DFT results

SCAN run on GeO2 (space group I-4), P substituting for O (site 2 of 2), 1 in 24 finished: computed widest gap near the Fermi level = 2.093 eV, computed gap between filled and empty levels = 2.093 eV [experiment: undoped GeO2 (rutile, P42/mnm): band gap 4.68 eV]
GAM run on Sb2AsS2 (space group C2/m), Ga substituting for As, 16.7% Ga finished: computed widest gap near the Fermi level = 0.573 eV, computed gap between filled and empty levels = 0.573 eV
HISS run on orthorhombic Cs2LiPO4 (space group Cmc2_1), Na_Li, 1 in 4 finished: computed widest gap near the Fermi level = 6.819 eV, computed gap between filled and empty levels = 6.819 eV
LDA run on trigonal sodium sulfite (space group P-3), V_Na^× (site 3 of 3), 36-atom cell finished: computed widest gap near the Fermi level = 4.504 eV, computed gap between filled and empty levels = 0.362 eV
r²SCAN run on tetragonal Cs2KZrOF5 (space group I4mm), H_i^×, 30-atom cell finished: computed widest gap near the Fermi level = 4.572 eV, computed gap between filled and empty levels = 0.853 eV
PBEsol run on orthorhombic Cu2SiS3 (space group Cmc2_1), In_Si, 1 in 6 finished: computed widest gap near the Fermi level = 1.074 eV, computed gap between filled and empty levels = 0.000 eV [experiment: undoped Cu2SiS3 (phase not stated): band gap 2.56 eV]
r²SCAN run on cubic carbon (space group Fd-3m) finished: computed widest gap near the Fermi level = 4.327 eV, computed gap between filled and empty levels = 4.327 eV [experiment: band gap 5.5 eV (diamond)]
HSEsol run on triclinic AgZn3InS5 (space group P1), Bi_S (site 2 of 10), 1 in 20 finished: computed widest gap near the Fermi level = 1.066 eV, computed gap between filled and empty levels = 1.066 eV, net spin moment of the cell = 1 μB, largest spin moment on one atom = 0.335 μB
vdW-DF3-opt2 run on cubic zinc peroxide finished: computed widest gap near the Fermi level = 2.239 eV, computed gap between filled and empty levels = 2.239 eV [experiment: ZnO2 (Pa-3): band gap 4.6 eV (nanostructure, optical absorption)]
mBJ run on beta-RbCO2, S_O (site 1 of 2), 1 in 16 finished: computed widest gap near the Fermi level = 3.844 eV, computed gap between filled and empty levels = 3.844 eV
MVS run on Bi4Sb2SeTe8, Cd_Sb in a sheet, 1 in 4 finished: computed widest gap near the Fermi level = 1.423 eV, computed gap between filled and empty levels = 0.000 eV
PBE0-1/3 run on trigonal Ca3Fe3Si2SbO14 (space group P321), Sb_Fe^×, 46-atom cell (remark: not the ground state; doubtful) finished: computed widest gap near the Fermi level = 1.808 eV
B1WC run on tetragonal silver indium sulfide finished: computed widest gap near the Fermi level = 1.297 eV, computed gap between filled and empty levels = 1.297 eV [experiment: band gap 1.9 eV (chalcopyrite)]
HSE06 run on monoclinic Pb7S4Se3 (space group C2/m) finished: computed widest gap near the Fermi level = 0.806 eV, computed gap between filled and empty levels = 0.806 eV
HSE06 run on monoclinic calcium tungstate (space group C2/c), Lu_Ca, 1 in 4 finished: computed widest gap near the Fermi level = 3.878 eV, computed gap between filled and empty levels = 1.067 eV, net spin moment of the cell = 1 μB
TM run on tetragonal ZrGe5N8 (space group I-4) finished: computed widest gap near the Fermi level = 1.575 eV, computed gap between filled and empty levels = 1.575 eV